According to LDA, BaGe [Cmcm] has a density of states within about 0.2 eV of the Fermi level of 0.353 states/eV per atom.
At the LDA level, trigonal TaNbC [P-3m1] ((11-20)-plane biaxial strain: +1.5%) shows a calculated band gap of 0.00 eV.
At the PBEsol level, trigonal HfMoC [P3m1] shows a volume of 13.8 Å³ per atom.
At the SevenNet-l3i5 (machine-learned potential) level, SiGe [P63/mmc] shows a formation energy of 0.39 eV per atom.
According to PBEsol, orthorhombic HCoSe2 [Cmcm] (at 5 GPa) has a volume of 15.3 Å³ per atom.
At the PBE level, Sr2HfRuO6 [C2/m] (-1% biaxial strain in the (001) plane) shows a longest distance from Sr to its first shell of neighbours of 3.179 Å and a strain normal to the (001) plane of 0.924 %.
At the PBEsol level, cubic K2NaAlF6 [Fm-3m] ((111)-plane biaxial strain: -2.25%) shows a lattice constant a of 8.049 Å, a density of 3.088 g/cm³, a mean distance to the nearest neighbour of 2.053 Å, a shortest distance from F to its first shell of neighbours of 1.813 Å, a longest distance from F to its first shell of neighbours of 1.813 Å and a strain normal to the (111) plane of 1.785 %. In the lab, unstrained K2NaAlF6 (cubic Fm3m elpasolite, Fm-3m) shows a = 8.119 Å (X-ray diffraction). In the lab, unstrained K2NaAlF6 (elpasolite, Fm-3m) shows a density of 2.99 g/cm³ (measured specific gravity).
According to PBEsol, monoclinic CsLuC2O6 [C2/c] (at 5 GPa) has a static dielectric constant of 7.9.
According to PBE, rhombohedral GeSiCSn [R3m] (+2% axial strain in the [0001] direction) has a volume of 19.3 Å³ per atom.
According to PBE, monoclinic Pt5IrGe2Si [Pm] has a density of 15.88 g/cm³, a mean distance to the nearest neighbour of 2.449 Å, a lattice constant b of 3.727 Å, a lattice constant c of 6.495 Å and a mean distance from the Ir site to its 4 nearest neighbours of 2.467 Å.
At the RPBE level, Al2TeSe [R3m] shows a calculated band gap of 0.93 eV.
At the GFN1-xTB (tight binding) level, cubic InB3P4 [P-43m] shows a volume of 15.6 Å³ per atom.
At the vdW-DF level, Ti [P6/mmm] (at 6 GPa) shows a density of states within about 0.2 eV of the Fermi level of 0.988 states/eV per atom.
According to PBE0, theta-Al2O3 (-0.5% axial strain in the [010] direction) has a calculated smallest direct gap of 7.340 eV. Measurements on unstrained Al2O3 (R-3c) find a band gap of 9.0 eV.
According to r2SCAN, K2TiF6 [P-3m1] (remark: without LO-TO splitting) has a highest zone-center phonon of 605 cm⁻¹. As measured, it has a highest zone-centre phonon of 614 cm⁻¹ (trigonal, powder, Raman and INS).
According to PBEsol, monoclinic GeSi5N8 [Pm] ((100)-plane biaxial strain: -1.2%) has a lowest optical phonon at the zone centre (negative if imaginary) of 149.5 cm⁻¹, a mean electronic relative permittivity of 4.419 and a long-wavelength refractive index (mean over directions) of 2.102.
According to rev-vdW-DF2, trigonal PbSi7C4Ge4 [P3m1] has a formation energy of 0.18 eV per atom.
At the PBE level, monoclinic CoNi2Cu [P2/m] shows a magnetic moment of 0.67 μB per atom.
According to PBE+D3(BJ), SnZnO2 [P4mm] (at 2 GPa) has a volume of 14.8 Å³ per atom.
According to r2SCAN, farringtonite-type Co3P2O8 has a magnetic moment of 0.23 μB per atom.
According to MACE-MPA-0 (machine-learned potential), tetragonal NbZrSi2O8 [P-4m2] has a volume of 10.1 Å³ per atom.
At the r2SCAN level, tetragonal InCuO [P4322] (at 3 GPa) shows a change in volume of -4.918 %.
At the revTPSS level, TaNb2N3 [Cm] shows a density of states within about 0.2 eV of the Fermi level of 0.073 states/eV per atom.
According to PBEsol, fluorite-type Al2Cu [Fm-3m] has a lowest optical phonon at the zone centre (negative if imaginary) of 263.9 cm⁻¹.